Simulation summary

With r²SCAN+rVV10, we obtain for SrEuAs2 (P-62m) an average volume per atom of 29 Å³/atom.
With r²SCAN+rVV10, we obtain for RbCu2TaO5 (P4/mmm) an average volume per atom of 14 Å³/atom.
With r²SCAN+rVV10, we obtain for orthorhombic CsCaI3 an average volume per atom of 45 Å³/atom.
With r²SCAN+U, we obtain for Ca2MnCrO6 (P21/c) an average volume per atom of 10 Å³/atom.
With GGA-PBE, we obtain for LaCu2O4 (I4_1/a) (spin polarization neglected) an average volume per atom of 12 Å³/atom.
With HSE06, we obtain for Li5(HF2)F4 (C2) an average volume per atom of 9 Å³/atom.
With r²SCAN, we obtain for BAsO3 (Fdd2) an average volume per atom of 18 Å³/atom.
With r²SCAN+rVV10, we obtain for RhPSe (Pca2_1) an average volume per atom of 16 Å³/atom.
Calculations on BaZrWN4 (I-4) with r²SCAN yield an average volume per atom of 20 Å³/atom.
With r²SCAN+rVV10, we obtain for Ni2Ta5Se12 (C2/m) an average volume per atom of 22 Å³/atom.
Calculations on AgAuF4 (P4/mcc) with r²SCAN yield an average volume per atom of 15 Å³/atom. In the lab, AgAuF4 (I4/mcm) shows a volume of 15.12 Å³/atom (diffraction).
Calculations on CaVN2 (P4/nmm) with r²SCAN yield an average volume per atom of 13 Å³/atom.